DFT results

At the r2SCAN+rVV10 level, Pt2Cu3Ni3 (No. 69) shows a net moment of 0.28 μB per atom.
At the PBEsol level, NiFe5 (No. 10) (remark: doubtful) shows a net moment of 0.54 μB per atom.
At the HSE06 level, FeIn (No. 191) shows a net moment of 1.31 μB per atom.
According to PBEsol+SOC, Mn3Pb (No. 194) has a net moment of 2.72 μB per atom.
At the BEEF-vdW level, Co3Al2Si (No. 123) shows a net moment of 0.21 μB per atom.
According to PBEsol, D022 VPt3 (I4/mmm) (-0.75% uniaxial strain along [110]) has a net moment of 0.12 μB per atom. Measurements on unstrained VPt3 (I4/mmm) find a saturation moment per atom of 0.025 μB (4.2 K, high-field magnetization to 150 kOe).
According to LDA, CuRh2Zn (No. 119) (same cell size and shape as IrRh2Zn) has a net moment of 0.00 μB per atom.
At the r2SCAN level, MgCeSn (No. 139) (+1% isotropic strain within the (100) plane) shows a net moment of 0.39 μB per atom.